Simulation summary

compound  space group  case  measured  method  calculated largest gap near EF [eV]  calculated energy of the lowest unoccupied state relative to the highest occupied state [eV]
SrSnO3  P21/m  -  SrSnO3 (Pnma): band gap 3.9 eV (powder, 295 K, UV-Vis-NIR reflectance)  DFT-PBEsol  2.248  2.248
SrGeN2  I-42d  -  -  RS-DDH  4.049  4.049
ordered Sr0.5Ca0.5CuF4  I-4  substitutional indium on the copper site (InCu) (site 2 of 2), 1 of 8 replaced  -  r2SCAN+D3(BJ)  2.016  0.167
Cs3SnPSe7  P-1  -  band gap 2.09 eV (triclinic)  DFT-HSE06  2.385  2.385